DFT results

crystal & symmetry & case & method & remark & result & measured \\
\hline
α-B₂O₃ & - & - & PBE0@PBE & - & theoretical band gap 9.3 eV & band gap = 9.0 eV (α, hexagonal) \\
ZrPbO₃ & P4mm & same cell size and shape as PbSnO₃ & optB86b-vdW & - & hole mass (harmonic mean over directions) 0.542 m_e & - \\
C6H2Br2N2O & P212121 & at 1 GPa & DD-r2SCANH & - & theoretical smallest direct gap 4.045 eV & - \\
tetragonal tungsten bronze K₀.₆Li₀.₄NbO₃ & P4/mbm & (110) biaxial strain, ε = +3% & hybrid DFT (HSE06) & - & volume 13 Å³/atom & - \\
PbSiGe2 & Pmm2 & - & DFT (PBEsol) & - & theoretical band gap 0.0 eV & - \\
Heusler GaIr₂Mn & - & - & DFT (PBEsol) & - & elastic constant C12 222.8 GPa; elastic constant C44 146.4 GPa; largest spin moment on one atom 3.341 μB; Poisson's ratio (Hill average) 0.334; longitudinal speed of sound in a polycrystal 4.974 km/s; transverse speed of sound in a polycrystal 2.485 km/s & - \\
SrRb₂F₂I₂ & I4/mmm & - & DFT (PBEsol) & - & hole mass (harmonic mean over directions) 1.008 m_e; shear modulus (Hill average) 11.75 GPa; Young's modulus (Hill average) 29.22 GPa; elastic constant C11 51.86 GPa; elastic constant C12 21.24 GPa & - \\
AgCaSb & P6̄m2 & - & SCAN & doubtful: it includes the strain energy of another functional's geometry & formation energy -0.7 eV/atom & - \\
TiTaO4 & I-4m2 & +0.8% biaxial strain in the (001) plane & LAK & - & magnetic moment 0.1 μB/atom & - \\
CuScBaS₃ & Cmcm & - & EV93 & - & theoretical band gap 1.1 eV & band gap = 2.06 eV (powder, diffuse reflection spectroscopy) \\
Sn₈Ni₇Cu & P3̄m1 & - & SevenNet-0 (machine-learned potential) & - & elastic constant C44 36.49 GPa; Poisson's ratio (Hill average) 0.386; longitudinal speed of sound in a polycrystal 4.043 km/s; transverse speed of sound in a polycrystal 1.740 km/s; elastic Debye temperature 224.8 K & - \\
Ni₄Mn₄Fe & I4/mmm & - & PET-OMat-S (machine-learned potential) & not the ground state; without LO-TO splitting & highest zone-center phonon 273 cm-1 & - \\
ordered Pb₂SnS₁.₅Se₁.₅ & Cm & - & optB88-vdW & - & volume 29 Å³/atom & - \\
Ge₆O & P3̄1m & - & hybrid DFT (HSE06) & - & formation energy 0.4 eV/atom & - \\
CuLa₂LiO₂S₂ & P4̄m2 & - & DFT (r2SCAN) & - & hole mass (harmonic mean over directions) 0.867 m_e & - \\
Ir₂MnTa & Pmmm & - & r2SCAN-L & not the ground state & magnetic moment 0.0 μB/atom & - \\
rock-salt ScN & Fm-3m & +1.5% biaxial strain in the (110) plane & OFR2 & doubtful: the gap is so narrow that the bands may be crossed or inverted & theoretical smallest direct gap 0.945 eV & unstrained ScN (rock-salt, Fm-3m): smallest direct gap = 2.1 eV \\
CdSiP₂ chalcopyrite & - & (001) biaxial strain, ε = +0.75% & OFR2 & - & electron effective mass 0.36 m_e & - \\
SnZnRb₂Te₄ & I4̄2m & - & DFT (PBEsol) & - & hole mass (harmonic mean over directions) 0.651 m_e & - \\
Cu₄Cr & I4/m & - & SevenNet-l3i5 (machine-learned potential) & - & volume 12 Å³/atom & - \\
Al₂Fe₅V & R3̄m & - & MACE-MPA-0 (machine-learned potential) & - & volume 12 Å³/atom & - \\
ZnCd₂SSe₂ & Cmc2₁ & - & hybrid DFT (HSE06) & - & longest distance from Se to its first shell of neighbours 2.659 Å & - \\
C₄Br₄S₃ & P1̄ & - & DFT-LDA & doubtful & electron effective mass 1.94 m_e & - \\
Sc₂MgSe₄ & P4̄2m & - & DFT (r2SCAN) & doubtful & hole mass (harmonic mean over directions) 2.041 m_e & - \\
CoFeLa₆C₈ & P1̄ & - & hybrid DFT (HSE06) & - & theoretical band gap 0.0 eV & - \\
AlScY₂O₆ & R3̄ & -1.6% [0001] uniaxial strain & DFT (PBEsol) & without LO-TO splitting & highest zone-center phonon 724 cm-1 & - \\
TaNbNi & Fmmm & - & DFT (r2SCAN) & - & formation energy -0.2 eV/atom & - \\
AgCsS₃ & C2/c & (001) biaxial strain, ε = +1% & MS0 & - & theoretical smallest direct gap 2.301 eV & - \\
Ag₂LiSbSe₄ & P4̄2m & - & DFT (r2SCAN) & - & volume 35 Å³/atom & - \\
MnAg₂GeS₄ & I4̄ & ↑↑ spin arrangement & DFT (r2SCAN) & - & largest spin moment on one atom 4.329 μB & - \\
PbPdF₆ & R3̄m & - & PET-MAD-S 1.6 (machine-learned potential) & - & formation energy -1.9 eV/atom & - \\
NbZrHfSb & I4/mmm & - & hybrid DFT (HSE06) & - & formation energy -0.5 eV/atom & - \\